Calculated properties

Crystal & Space group & Case & Theory & Remark & Result & measured \\
\hline
hexagonal DyH$_{3}$O$_{3}$ & - & - & r²SCAN & - & max. atomic spin moment m$_{s}$ 4.858 Bohr magnetons & - \\
orthorhombic Na$_{3}$FeO$_{4}$ & Pmn2$_{1}$ & - & LDA+U & - & max. atomic spin moment m$_{s}$ 2.467 Bohr magnetons & - \\
Cs2MnS2 & Ibam & -0.75% uniaxial strain along [001] & GGA-PBEsol & - & max. atomic spin moment m$_{s}$ 4.151 Bohr magnetons; energy relative to the unstrained structure 0.278 meV atom⁻¹; σ$_{uniaxial}$ (tensile > 0) -0.342 GPa & - \\
tetragonal Li$_{2}$MnF$_{6}$ & P4$_{2}$/mnm & (001)-plane biaxial strain: -1.6% & GGA-PBEsol & - & max. atomic spin moment m$_{s}$ 2.697 Bohr magnetons; energy relative to the unstrained structure 2.871 meV atom⁻¹; average in-plane stress (tensile positive) -2.110 GPa & - \\
cubic NaMn$_{3}$Ru$_{4}$O$_{12}$ & Im-3 & - & PBE+U & - & max. atomic spin moment m$_{s}$ 4.190 Bohr magnetons & - \\
orthorhombic LiFeAsO$_{4}$ & Pnma & in the unit cell of LiFePO$_{4}$ & GGA-PBEsol & - & max. atomic spin moment m$_{s}$ 3.567 Bohr magnetons & - \\
hexagonal MoReTe$_{4}$ & P-6m2 & - & GGA-PBE & doubtful & max. atomic spin moment m$_{s}$ 0.442 Bohr magnetons & - \\
tetragonal K$_{2}$MgCrF$_{6}$ & I4/mmm & P = 10 GPa & LDA+U & - & max. atomic spin moment m$_{s}$ 3.050 Bohr magnetons & - \\
monoclinic Fe$_{2}$VAs$_{3}$ & Pm & - & GGA-PBE & - & max. atomic spin moment m$_{s}$ 1.700 Bohr magnetons & - \\
rhombohedral MnCo$_{3}$PbGa$_{3}$ & R3 & - & GGA-PBEsol & - & max. atomic spin moment m$_{s}$ 3.014 Bohr magnetons & - \\
rhombohedral MnNi$_{2}$SeO$_{6}$ & R3 & - & PBE+U & - & max. atomic spin moment m$_{s}$ 4.590 Bohr magnetons & - \\
orthorhombic Mg$_{2}$CoBiO$_{6}$ & Cmcm & - & r²SCAN & - & max. atomic spin moment m$_{s}$ 2.350 Bohr magnetons & - \\
rhombohedral YCrO$_{3}$ & R-3c & (0001)-plane biaxial strain: -1.5% & GGA-PBE & - & max. atomic spin moment m$_{s}$ 2.612 Bohr magnetons; energy relative to the unstrained structure 6.405 meV atom⁻¹; average in-plane stress (tensile positive) -5.976 GPa & unstrained YCrO3 (Pnma): ordered moment 2.96 μB (for Cr, 4.2 K) \\
rhombohedral CrVO$_{3}$ & R32 & (0001)-plane biaxial strain: -2% & GGA-PBE & - & max. atomic spin moment m$_{s}$ 2.459 Bohr magnetons; energy relative to the unstrained structure 6.092 meV atom⁻¹; average in-plane stress (tensile positive) -4.714 GPa & - \\
orthorhombic NiO & Cmcm & - & GGA-PBEsol & - & max. atomic spin moment m$_{s}$ 1.223 Bohr magnetons & NiO (Fm-3m): ordered moment 1.8 μB (for Ni, antiferromagnetic) \\
tetragonal CsRb$_{2}$Ni$_{2}$F$_{7}$ & I4/mmm & - & PBE+U & - & max. atomic spin moment m$_{s}$ 1.830 Bohr magnetons & - \\
orthorhombic NaFeF$_{3}$ & Cmcm & - & r²SCAN & - & max. atomic spin moment m$_{s}$ 3.704 Bohr magnetons & NaFeF3 (Pnma): ordered moment 4.246 μB (for Fe, 2 K, neutron powder diffraction) \\
orthorhombic CrTaO$_{4}$ & Cmmm & biaxially strained by -3% in the (001) plane, cell otherwise fixed & GGA-PBE & - & max. atomic spin moment m$_{s}$ 2.750 Bohr magnetons; energy relative to the unstrained structure 32.74 meV atom⁻¹; average in-plane stress (tensile positive) -16.41 GPa & - \\
cubic CaTi$_{2}$S$_{4}$ & Fd-3m & - & DFT-LDA & - & max. atomic spin moment m$_{s}$ 0.483 Bohr magnetons & - \\
cubic K$_{3}$CoF$_{6}$ & Fm-3m & (001)-plane biaxial strain: +4.5% & GGA-PBE & - & max. atomic spin moment m$_{s}$ 3.116 Bohr magnetons & - \\
cubic InTiF$_{4}$ & P-43m & - & HSE & - & max. atomic spin moment m$_{s}$ 0.906 Bohr magnetons & - \\
monoclinic Sb$_{2}$Cr$_{4}$O$_{11}$ & C2/m & - & r²SCAN & - & max. atomic spin moment m$_{s}$ 2.260 Bohr magnetons & - \\
LiFePO4 & I-4 & - & RPBE & - & max. atomic spin moment m$_{s}$ 3.381 Bohr magnetons & LiFePO4 (Pnma): ordered moment 4.09 μB (for Fe) \\
rhombohedral BiFeO$_{3}$ & - & P = 4.5 GPa & PBEsol+U & - & max. atomic spin moment m$_{s}$ 4.169 Bohr magnetons & BiFeO3 (perovskite, R3c) at ambient pressure: ordered moment 3.7 μB (for Fe, neutron diffraction) \\
monoclinic ZrVS$_{4}$ & Pc & spin-polarized, FM & r²SCAN & - & max. atomic spin moment m$_{s}$ 1.316 Bohr magnetons & - \\
CuNiO$_{4}$ & - & nanosheet, under an in-plane biaxial strain of +3% & HSE & - & max. atomic spin moment m$_{s}$ 0.329 Bohr magnetons & - \\
rhombohedral Eu$_{4}$YGa$_{15}$ & R-3m & - & PBE+U & - & max. atomic spin moment m$_{s}$ 6.690 Bohr magnetons & - \\
rhombohedral NiPSe$_{3}$ & R3 & biaxially strained by +1.5% in the (0001) plane, cell otherwise fixed & TASK & - & max. atomic spin moment m$_{s}$ 1.406 Bohr magnetons & - \\
CsCl-type CuTi & - & - & HSE & - & max. atomic spin moment m$_{s}$ 0.823 Bohr magnetons & - \\
MnZnSe2 & C2/m & -1% biaxial strain in the (001) plane & DFT-LDA & - & max. atomic spin moment m$_{s}$ 4.446 Bohr magnetons & - \\
MgVPCl & P4/mmm & - & revPBE & - & max. atomic spin moment m$_{s}$ 2.524 Bohr magnetons & - \\
rhombohedral NdOF & - & - & DFT-LDA & - & max. atomic spin moment m$_{s}$ 2.974 Bohr magnetons & - \\